Within PET-MAD-S 1.6 (machine-learned potential), trigonal MgZn2O3 (P-3m1) (P = 12 GPa) is found to have a volume of 9.0 Å³ per atom. cubic lanthanum sesquioxide was studied in PBE, where its volume equals 18.5 Å³ per atom. Measurements on La2O3 (Ia-3) find a volume of 18.62 Å³/atom (diffraction). Within PBEsol, tetragonal Sr2H2ClBr (P4mm) (P = 12 GPa) is found to have a volume of 16.4 Å³ per atom. trigonal Cd3SeTe2 (P3m1) was studied in PBEsol+D3, where its volume equals 31.4 Å³ per atom. Within r²SCAN, Pb2SnSeTe2 (Imm2) (-1.6% biaxial strain in the (010) plane) is found to have a volume of 31.5 Å³ per atom. Within LDA, trigonal V2SSe3 (P3m1) ((0001)-plane biaxial strain: -1%) (remark: doubtful) is found to have a volume of 17.9 Å³ per atom. Within PBE+D3(BJ), trigonal In4Se3S (P3m1) is found to have a volume of 28.4 Å³ per atom. Within PBE, monoclinic Sc3GaN4 (C2/m) (P = 6 GPa) is found to have a volume of 10.8 Å³ per atom. monoclinic GaAlB2N4 (Cm) ((100)-plane biaxial strain: -1%) was studied in r2SCAN+D3(BJ), where its volume equals 8.1 Å³ per atom. Within PBE+D3, fcc gold is found to have a volume of 17.2 Å³ per atom. Measurements on it find a volume of 16.96 Å³/atom (diffraction). Within r²SCAN, tetragonal SrCaTi2O6 (P4mm) is found to have a volume of 11.8 Å³ per atom. Within RPBE, rock salt indium mononitride is found to have a volume of 13.3 Å³ per atom. When InN (P63mc) is measured, the volume is 15.39 Å³/atom (diffraction).